DFT (PBE) gives WAl5 (P6322) an elastic stiffness c33 of 284.4 GPa and an elastic stiffness c44 of 107.2 GPa.

Experimentally, TiN (Fm-3m) has a longitudinal speed of sound of 9.4 km/s (Brillouin scattering), a transverse speed of sound of 5.72 km/s (Brillouin scattering) and a Debye temperature of 650 K. Experimentally, TiN (cubic, Fm-3m) has a Poisson's ratio of 0.19. DFT (PBE) predicts that TiN (P63/mmc) has an elastic stiffness c33 of 628.2 GPa, an elastic stiffness c44 of 82.73 GPa, a ν (Hill average) of 0.277, a polycrystalline longitudinal sound velocity of 9.388 km s⁻¹, an aggregate shear-wave velocity VS of 5.214 km s⁻¹ and a θD^el of 812.0 K.

optB88-vdW predicts that the gold iodide AuI (#138) has an elastic stiffness c33 of 26.45 GPa, an elastic stiffness c44 of 7.98 GPa and a ν (Hill average) of 0.311.

rVV10 predicts that the niobium tungsten sulfide NbWS₄ (#187) has an elastic stiffness c33 of 61.72 GPa and an elastic stiffness c44 of 9.77 GPa.

GFN1-xTB (tight binding) predicts that TaSi₄C₅ (#156) has an elastic stiffness c33 of 381.0 GPa and an elastic stiffness c44 of 68.70 GPa.

GFN1-xTB (tight binding) predicts that SiGe (#156) has an elastic stiffness c33 of 153.1 GPa, an elastic stiffness c44 of 29.43 GPa, a ν (Hill average) of 0.289, an estimated Vickers hardness (empirical correlation) of 5.707 GPa, a polycrystalline longitudinal sound velocity of 5.935 km s⁻¹ and an aggregate shear-wave velocity VS of 3.231 km s⁻¹.

DFT (PBEsol) predicts that the indium aluminum nitride InAlN₂ (#156) has an elastic stiffness c33 of 333.1 GPa, an elastic stiffness c44 of 62.37 GPa, a ν (Hill average) of 0.297, an estimated Vickers hardness (empirical correlation) of 11.48 GPa, a polycrystalline longitudinal sound velocity of 6.947 km s⁻¹ and an aggregate shear-wave velocity VS of 3.731 km s⁻¹.

DFT (PBEsol) gives the zirconium hafnium nitride Zr₂HfN₃ (#164) (using the Zr₂TiN₃ cell parameters) an elastic stiffness c33 of 527.2 GPa, an elastic stiffness c44 of 261.4 GPa, a ν (Hill average) of 0.270, a polycrystalline longitudinal sound velocity of 7.737 km s⁻¹, an aggregate shear-wave velocity VS of 4.345 km s⁻¹ and a θD^el of 647.8 K.

DFT (PBE) gives Mg₆Zn₂PN (#123) (using the Mg₆Zn₂BN cell parameters) an elastic stiffness c33 of 157.9 GPa and an elastic stiffness c44 of 25.23 GPa.

In the lab, S (amorphous, glassy) shows a Poisson's ratio of 0.379 (273 K). DFT (PBEsol) gives S (#154) an elastic stiffness c33 of 120.3 GPa, an elastic stiffness c44 of 7.25 GPa and a ν (Hill average) of 0.255.

DFT (PBEsol) predicts that the sodium magnesium arsenide NaMgAs (#129) has an elastic stiffness c33 of 65.86 GPa, an elastic stiffness c44 of 15.98 GPa, a ν (Hill average) of 0.250, a polycrystalline longitudinal sound velocity of 4.619 km s⁻¹, an aggregate shear-wave velocity VS of 2.668 km s⁻¹ and a θD^el of 311.1 K.

DFT (PBE) gives Ba2AlTaO6 (P4/mmm) an elastic stiffness c33 of 211.5 GPa, an elastic stiffness c44 of 118.2 GPa, a ν (Hill average) of 0.226, a polycrystalline longitudinal sound velocity of 6.362 km s⁻¹, an aggregate shear-wave velocity VS of 3.786 km s⁻¹ and a θD^el of 528.6 K.

DFT-LDA predicts that β-GaSe (P63/mmc) has an elastic stiffness c33 of 43.28 GPa, an elastic stiffness c44 of 11.44 GPa and a ν (Hill average) of 0.254.

DFT (PBEsol) predicts that Pb₃SeTe₂ (#187) has an elastic stiffness c33 of 83.13 GPa and an elastic stiffness c44 of 31.58 GPa.

In the lab, MoS2 (2H, P63/mmc) at ambient pressure shows a C33 of 52 GPa (picosecond interferometry). In the lab, MoS2 (P63/mmc) at ambient pressure shows a C44 of 18.6 GPa. DFT-LDA predicts that 2H-MoS₂ (#194) (at 1 GPa) has an elastic stiffness c33 of 89.71 GPa and an elastic stiffness c44 of 26.97 GPa.

DFT (PBE) predicts that Sc3GaN4 (P4/mmm) (on the lattice of Sc3InN4) has an elastic stiffness c33 of 219.3 GPa, an elastic stiffness c44 of 142.5 GPa, a ν (Hill average) of 0.191, a polycrystalline longitudinal sound velocity of 8.085 km s⁻¹, an aggregate shear-wave velocity VS of 4.995 km s⁻¹ and a θD^el of 717.6 K.